{"formula": "tetragonal BeO", "sg": "P4₂/mnm", "xc": "r2SCAN", "formation energy from the elements [eV atom⁻¹]": -3.0, "experimental value": "BeO (hexagonal, P63mc): formation enthalpy -610.9 kJ/mol, or -3.166 eV/atom (293 K)"}
{"formula": "tetragonal InY₂Ge₂", "sg": "P4/mbm", "xc": "r2SCAN, for the best-conducting or the mean polarisation", "remark": "above a zero of ε1 at 0.98 eV that is too damped to count", "lowest plasmon resonance energy (max-conductivity or avg. polarization) [eV]": 14.54}
{"formula": "inverse perovskite PbCa₃O", "xc": "HSE06", "bandgap calculated with the HSE06 hybrid functional [eV]": 0.39}
{"formula": "rhombohedral InNaSe₂", "sg": "R3̄m", "xc": "G₀W₀@r2SCAN (with r2SCAN's spin-orbit coupling added)", "calculated energy of the minimum direct gap above Eg in G₀W₀ with SO coupling [eV]": 0.21}
{"formula": "monoclinic AlNa₃F₆", "sg": "P2₁/c", "xc": "r2SCAN+rVV10", "remark": "without LO-TO splitting", "ω_max(Γ) [1/cm]": 633, "experimental value": "highest zone-centre phonon 608 cm⁻¹ (powder, 295 K, ATR infrared)"}
{"formula": "rhombohedral IrLaS₆", "sg": "R3̄", "xc": "r2SCAN", "V/N [Å³/atom]": 20}
{"formula": "rhombohedral AlLi₅B₄", "sg": "R3̄m", "xc": "r2SCAN", "volumetric mass density [g/cc]": 1.31, "energy above the convex hull of competing phases [meV atom⁻¹]": 101, "energy of cohesion [eV atom⁻¹]": 3.75, "density of states at the Fermi level [per eV per atom]": 0.27}
{"formula": "Ba2CaF6", "sg": "P-62m", "xc": "HSE06", "calculated band gap [eV]": 8.1}
{"formula": "monoclinic Sn₂OF₂", "sg": "C2/m", "case": "gap: G0W0, wavelength: 589, thickness: 500", "xc": "r2SCAN", "calculated Kane energy parameter of the lowest vertical band-to-band transition [eV]": 2.26}
{"formula": "tetragonal AlLaGe", "sg": "I4₁md", "xc": "r2SCAN+rVV10", "V/N [Å³/atom]": 23, "experimental value": "volume 23.23 Å³/atom (diffraction)"}
{"formula": "monoclinic Er₄Pb₄CaS₁₁", "sg": "C2/m", "xc": "PBEsol", "V/N [Å³/atom]": 24}
{"formula": "trigonal Ga₃In₄Se₃", "sg": "P3̄", "xc": "r2SCAN+rVV10", "V/N [Å³/atom]": 25}